| compound | symmetry | system | functional | thermodynamic driving force for aqueous decomposition at pH 7 and a potential of 0.2 V [eV atom⁻¹] | fraction of non-O, non-H atoms dissolved or released as gas at pH 7 and 0.2 V [%] | volume ratio of oxygen-containing solid products to the parent phase at pH 7 and 0.2 V |
|---|---|---|---|---|---|---|
| C6F2Rb3 | P-3m1, #164 | pH: 7 | a Pourbaix diagram (r2SCAN, with tabulated energies of ions and oxides) | 0.61 | 100 | 0.0 |